Within r²SCAN+D3(BJ), rhombohedral calcium thioaluminate (space group R-3m) (remark: without LO-TO splitting) is found to have a top zone-centre optical mode of 599 cm⁻¹.

Within r2SCAN, tetragonal Mg4LaCd intermetallic (space group P4/mmm) (remark: without LO-TO splitting) is found to have a top zone-centre optical mode of 234 cm⁻¹.

Within SOGGA11, Bi2O2S (space group P-3m1) (+1% biaxial strain in the (0001) plane) (remark: without LO-TO splitting) is found to have a top zone-centre optical mode of 380 cm⁻¹.

hcp ruthenium (uniaxial strain ∥ [1-100]: -2%) was studied in PBEsol (remark: without LO-TO splitting), where its top zone-centre optical mode equals 263 cm⁻¹.

Within r2SCAN, rhombohedral barium titanate (remark: without LO-TO splitting) is found to have a top zone-centre optical mode of 525 cm⁻¹. As measured, BaTiO3 (R3m) has a highest zone-centre phonon of 522 cm⁻¹ (single crystal, Raman scattering).

Within HSE06, Cu2Sb-type manganese aluminum germanide (under an applied pressure of 5 GPa) (remark: doubtful; without LO-TO splitting) is found to have a top zone-centre optical mode of 352 cm⁻¹.

Within r2SCAN, tetragonal yttrium tantalum arsenide YTaAs (space group I4/mmm) (+2.25% isotropic strain within the (001) plane) (remark: without LO-TO splitting) is found to have a top zone-centre optical mode of 207 cm⁻¹.

Within PET-MAD-S 1.6 (machine-learned potential), Ca3Zn5S7Se (space group P3m1) (remark: without LO-TO splitting) is found to have a top zone-centre optical mode of 381 cm⁻¹.

ScZrV2Bi2 (space group I4mm) (on the lattice of ScZrV2Sb2) was studied in PET-OMAD-S (machine-learned potential) (remark: without LO-TO splitting), where its top zone-centre optical mode equals 298 cm⁻¹.

Within HSE06, tetragonal cesium fluoride CsF2 (space group I4/mmm) (remark: doubtful: the differences between the cells may be largely numerical noise or rounding; without LO-TO splitting) is found to have a top zone-centre optical mode of 306 cm⁻¹.

cubic copper nitride (space group Pm-3m) (+2.4% biaxial strain parallel to (110), zero out-of-plane strain) was studied in HSE06 (remark: without LO-TO splitting), where its top zone-centre optical mode equals 626 cm⁻¹. When Cu3N (cubic anti-ReO3, Pm-3m) is measured, the highest zone-centre phonon is 629.1 cm⁻¹ (film, FTIR reflectivity and transmissivity).

rhombohedral potassium indium oxide KInO2 (space group R-3m) was studied in B3LYP (remark: without LO-TO splitting), where its top zone-centre optical mode equals 481 cm⁻¹.

rhombohedral Ge1 Se1 Sn1 Te1 (space group R3m) was studied in PBEsol (remark: without LO-TO splitting), where its top zone-centre optical mode equals 165 cm⁻¹.

Within PBEsol, rhombohedral Al1 As1 Ga4 Sb4 (space group R3m) (remark: without LO-TO splitting) is found to have a top zone-centre optical mode of 324 cm⁻¹.

Within r2SCAN, rhombohedral hafnium cobalt nickel silicide HfCoNiSi3 (space group R3m) (under an applied pressure of 2 GPa) (remark: without LO-TO splitting) is found to have a top zone-centre optical mode of 355 cm⁻¹.

cubic cadmium scandium carbide CdSc3C (space group Pm-3m) was studied in PBEsol (remark: without LO-TO splitting), where its top zone-centre optical mode equals 391 cm⁻¹.